DFT results

Crystal & Space group & System & observed & Theory & Remark & Result \\
\hline
Cd$_{4}$ZnSeTe$_{4}$ & Cm, #8 & - & - & PET-MAD-S 1.6 (machine-learned potential) & without LO-TO splitting & highest phonon wavenumber at q = 0 (without LO–TO splitting) 198 cm^-1 \\
FeSeS & P2$_{1}$/c, #14 & - & - & PBEsol & - & θ$_{D}$ from the mean sound velocity 580.4 K \\
intermetallic Cu$_{5}$Zn$_{2}$Al & I4/mmm, #139 & (100) facet, 9.3 Å thin film & - & PBEsol & doubtful & near-Fermi-level density of states (DOS, window half-width ≈ 0.2 eV) 0.272 states/eV per atom \\
Ga$_{3}$AsSb$_{2}$ & Pmm2, #25 & neutral $\mathrm{Li_{i}}$ center, 24-atom supercell, elemental reference states & - & BEEF-vdW & doubtful: it includes the strain energy of another functional's geometry & E$_{form}$ 0.03 eV \\
BiGaO$_{3}$ (bismuth gallium oxide) & P2$_{1}$/c, #14 & (001) facet, 3.8 Å thin film & - & HSE06 & - & average nearest-neighbor distance 1.936 Å; distance between the top and bottom atomic planes of the slab 2.571 Å; shortest interatomic distance d$_{min}$ 1.886 Å \\
ZrP$_{2}$O$_{6}$F$_{2}$ & P$\bar{3}$m1, #164 & 2D slab, 2L & - & r2SCAN+D3(BJ) & - & electron affinity χ 3.45 eV \\
SrAu2ZnSn & I-4m2 & (100) surface, 11.0 Å film & - & r2SCAN+SOC & - & near-Fermi-level density of states (DOS, window half-width ≈ 0.2 eV) 0.447 states/eV per atom \\
Ta$_{5}$Te$_{2}$ (tantalum telluride) & I4/mmm, #139 & 2D slab, 2L & - & r2SCAN+D3(BJ) & - & average nearest-neighbor distance 2.871 Å; geometric thickness (center to center of the outermost atoms) 21.67 Å; average interlayer spacing 12.45 Å \\
Sr$_{2}$SnO$_{4}$ (strontium tin oxide) & P4$_{2}$/ncm, #138 & $\mathrm{Mn_{Sn}}$ center, site fraction 1/4 & undoped Sr2SnO4 (Cmce): optical gap 4.6 eV (roughly, at an unstated temperature, by optical absorption) & PBEsol+U & - & theoretical widest gap in the density of states around E$_{F}$ 1.424 eV; theoretical highest occupied to lowest unoccupied eigenvalue gap 1.424 eV \\
Sr$_{2}$HfPbO$_{6}$ (strontium hafnium lead oxide) & P2$_{1}$/c, #14 & (010) facet, 5.9 Å thin film & - & HSE06 & - & theoretical VBM–CBM gap 3.35 eV \\
MgCd$_{5}$S$_{6}$ (magnesium cadmium sulfide) & R3, #146 & neutral $\mathrm{F_{i}}$ center, 24-atom supercell, elemental reference states & - & TM & doubtful: it includes the strain energy of another functional's geometry & E$_{form}$ -1.86 eV \\
AgCuS (silver copper sulfide) & Cmcm, #63 & $\mathrm{Mg_{Cu}}$ center, x_Mg = 12.5% & - & LDA & - & theoretical highest occupied to lowest unoccupied eigenvalue gap 0.000 eV \\
LaYCrN4 & P21/m & (100) surface, 10.5 Å film & - & PBEsol & - & valence band maximum below the vacuum level 5.26 eV \\
SnGe$_{11}$ (tin germanide) & Pmm2, #25 & neutral $\mathrm{Ge_{i}}$ center, in the germanium-rich limit, using a cell of 24 atoms & - & PBEsol & - & E$_{form}$ 2.84 eV \\
Ca$_{2}$AuGe$_{2}$ (calcium gold germanide) & C2/m, #12 & (010) facet, 8.9 Å thin film & - & HSE06 & doubtful: it includes the strain energy of another functional's geometry & surface energy 1.04 J/m2 \\
ZrCoSi (zirconium cobalt silicide) & Pnma, #62 & (100) facet, 16.0 Å thin film & - & r²SCAN & - & near-Fermi-level density of states (DOS, window half-width ≈ 0.2 eV) 0.687 states/eV per atom \\